Calculated properties

We ran PBE+U on tetragonal spinel ZnMn2O4 (remark: not the ground state) and found that its calculated largest E_g near the Fermi energy is 1.041 eV and its calculated highest occupied to lowest unoccupied eigenvalue gap is 1.041 eV. Measurements on it find a band gap of 1.7 eV (spinel, p-type).
When the N_O defect in ThHf2O6 (space group P-31m) (x_N = 16.7%) is calculated with HSE, the calculated largest E_g near the Fermi energy is 2.674 eV, the calculated highest occupied to lowest unoccupied eigenvalue gap is 2.590 eV, the total spin magnetic moment of the cell is 1 Bohr magnetons and the max. atomic spin moment m_s is 0.665 Bohr magnetons.
When ordered In0.4Ga0.6P0.2As0.8 (space group Cm) is calculated with HSE, the calculated largest E_g near the Fermi energy is 0.796 eV and the calculated highest occupied to lowest unoccupied eigenvalue gap is 0.796 eV.
We ran r²SCAN on BeZn3S3Se (space group R3m) and found that its calculated largest E_g near the Fermi energy is 2.533 eV and its calculated highest occupied to lowest unoccupied eigenvalue gap is 2.533 eV.
We ran PBEsol0 on alpha-BiB3O6 and found that its calculated largest E_g near the Fermi energy is 5.914 eV and its calculated highest occupied to lowest unoccupied eigenvalue gap is 5.914 eV. Experiment gives BiB3O6 (C2) a band gap of 4.55 eV (single crystal).
When ordered CsNbI1.5Br1.5 (space group Amm2) is calculated with r2SCAN0, the calculated largest E_g near the Fermi energy is 2.407 eV and the calculated highest occupied to lowest unoccupied eigenvalue gap is 2.407 eV.
When Ag substituting for Zn (site 3 of 4) in ZnS (space group R3m) (1 in 16) is calculated with r²SCAN (remark: doubtful: the moment doesn't fit the electron count, so bands are partly filled on this k-mesh), the calculated largest E_g near the Fermi energy is 2.342 eV and the calculated highest occupied to lowest unoccupied eigenvalue gap is 0.000 eV. In the lab, undoped ZnS (cubic, F-43m) shows a band gap of 3.68 eV (298 K).
When ordered CsCl0.75Br0.25 (space group Pmmm) is calculated with PBE0@PBE, the calculated largest E_g near the Fermi energy is 6.786 eV and the calculated highest occupied to lowest unoccupied eigenvalue gap is 6.786 eV.
When Sr2Pb2O3S (space group Fmm2) is calculated with HSE06@PBE, the calculated largest E_g near the Fermi energy is 1.306 eV and the calculated highest occupied to lowest unoccupied eigenvalue gap is 1.306 eV.
When the V_O⁰ defect (next to 2 Sc) in Ba2ScTaO6 (space group P4/mmm) (supercell of 30 atoms) is calculated with vdW-DF-C09 (remark: doubtful: the moment doesn't fit the electron count, so bands are partly filled on this k-mesh), the calculated largest E_g near the Fermi energy is 1.797 eV and the calculated highest occupied to lowest unoccupied eigenvalue gap is 0.000 eV. As measured, undoped Ba2ScTaO6 (Fm-3m) has a band gap of 4.66 eV (powder, diffuse reflectance).
When Sb substituting for Ge in GeSiO4 (space group P-421m) (1 in 4) is calculated with rSCAN, the calculated largest E_g near the Fermi energy is 2.543 eV and the calculated highest occupied to lowest unoccupied eigenvalue gap is 0.000 eV.
When BaPbZr2O6 (space group Amm2) is calculated with HSE06@PBE, the calculated largest E_g near the Fermi energy is 5.114 eV and the calculated highest occupied to lowest unoccupied eigenvalue gap is 5.114 eV.